Computed values

## Ag2SnTe2S (Cc, monoclinic)
HSEsol results
calculated direct band gap: 0.34 eV
density: 5.96 g/cm3
E_hull (compound itself excluded from the hull): 46 meV atom⁻¹

## Ag2BeSiS4 (I-4, tetragonal)
HSE results
calculated direct band gap: 3.56 eV
calculated energy gap including spin-orbit interaction: 3.42 eV

## PrCd3P3 (P63/mmc, hexagonal)
HSE results
remark: 4f levels left out
calculated direct band gap: 1.45 eV
calculated energy gap including spin-orbit interaction: 0.98 eV

## Ca2BiF (P21/c, monoclinic)
HSE results
calculated direct band gap: 1.56 eV

## tetradymite Bi2Te2S
HSE results
calculated direct band gap: 0.66 eV
experimental value: band gap = 0.22 eV (polycrystal, from the Seebeck coefficient against temperature)

## RhAs2 (P21/c, monoclinic)
HSE results
calculated direct band gap: 0.75 eV
calculated energy gap including spin-orbit interaction: 0.69 eV
experimental value: optical gap = 1.15 eV (300 K, direct), optical gap = 1.15 eV (powder, 298 K, diffuse reflectance)

## Sr2TmNbO6 (Imm2)
HSE results
remark: 4f levels left out
calculated direct band gap: 4.54 eV

## 1T-ZrS2 (P-3m1, trigonal)
HSE results
calculated direct band gap: 2.39 eV

## YMoB4 (Pbam, orthorhombic)
HSE results
calculated direct band gap: 0.64 eV
experimental value: band gap = 0.28 eV (resistivity vs temperature)

## Cu2InAlTe4 (I-4)
HSE results
calculated direct band gap: 1.55 eV

## CuZn2InS4 (Pmn21)
r²SCAN results
calculated direct band gap: 1.21 eV

## CdZn4Se4S (I-4)
HSE results
calculated direct band gap: 2.32 eV

## HgTeI (C2/m, monoclinic)
HSE results
calculated direct band gap: 1.61 eV
calculated energy gap including spin-orbit interaction: 1.25 eV

## 1T-HfS2
HSE results
calculated direct band gap: 2.78 eV

## Gd3CuO6 (P-1, triclinic)
HSE results
calculated direct band gap: 2.44 eV
calculated energy gap including spin-orbit interaction: 2.13 eV

## orthorhombic SnS (Pnma, orthorhombic)
HSE results
calculated direct band gap: 1.36 eV
experimental value: smallest direct gap = 1.3 eV (alpha-SnS, orthorhombic Pnma, single crystal, 300 K, spectroscopic ellipsometry)

## SrC4O4 (I4/mcm, tetragonal)
HSE results
calculated direct band gap: 4.17 eV

## Nd2O2(O2) (C2/m, monoclinic)
HSE results
remark: 4f levels left out
calculated direct band gap: 5.52 eV
calculated energy gap including spin-orbit interaction: 5.30 eV

## Si2Se (P21212, orthorhombic)
HSE results
calculated direct band gap: 0.62 eV

## LuMn2O5 (Pbam, orthorhombic)
HSE results
calculated direct band gap: 3.02 eV
calculated energy gap including spin-orbit interaction: 2.83 eV

## BaMgO2 (P3121, trigonal)
PBE0 results
calculated direct band gap: 5.59 eV
density: 4.76 g/cm3
E_hull (compound itself excluded from the hull): 45 meV atom⁻¹

## wurtz-stannite Cu2MgSiS4
HSE results
calculated direct band gap: 3.11 eV
experimental value: band gap = 3.2 eV (orthorhombic)

## Al2SiTe (I-42d, tetragonal)
r²SCANh results
calculated direct band gap: 1.70 eV
density: 3.31 g/cm3
E_hull (compound itself excluded from the hull): 33 meV atom⁻¹

## Ca4IrO6 (R-3c)
PBE0 results
calculated direct band gap: 2.15 eV
density: 5.31 g/cm3
E_hull (compound itself excluded from the hull): 21 meV atom⁻¹

## BaGa2GeS6 (P1, triclinic)
HSE results
calculated direct band gap: 3.55 eV
calculated energy gap including spin-orbit interaction: 3.54 eV
density: 3.76 g/cm3
E_hull (compound itself excluded from the hull): 19 meV atom⁻¹
experimental value: BaGa2GeS6 (R3): band gap = 3.37 eV; BaGa2GeS6 (alloy, R3): band gap = 3.23 eV; BaGa2GeS6 (trigonal, R3): density = 3.89 g/cm³ (X-ray density)

## SrTiTeO6 (P312, trigonal)
HSE results
calculated direct band gap: 4.58 eV
density: 4.77 g/cm3
E_hull (compound itself excluded from the hull): -39 meV atom⁻¹

## delafossite TmAgO2
HSE results
remark: 4f levels left out
calculated direct band gap: 4.36 eV

## Cd2ZnSe3 (Cc)
HSE results
calculated direct band gap: 1.69 eV
calculated energy gap including spin-orbit interaction: 1.55 eV
density: 5.43 g/cm3
E_hull (compound itself excluded from the hull): 7 meV atom⁻¹
experimental value: Cd2ZnSe3 (alloy, P63mc): band gap = 1.99 eV (295 K, photoluminescence)

## Cu2ZnGeTeS3 (Cm, monoclinic)
HSE results
calculated direct band gap: 1.22 eV
density: 4.87 g/cm3
E_hull (compound itself excluded from the hull): 45 meV atom⁻¹

## rock-salt BaTe
HSE results
calculated direct band gap: 2.74 eV
calculated energy gap including spin-orbit interaction: 2.04 eV
density: 5.03 g/cm3
E_hull (compound itself excluded from the hull): -298 meV atom⁻¹
experimental value: density = 5.13 g/cm³ (298 K)

## IrPSe4 (P2/m)
HSE results
calculated direct band gap: 1.07 eV

## BaCdO2 (Pnma)
HSE results
calculated direct band gap: 2.39 eV
calculated energy gap including spin-orbit interaction: 2.28 eV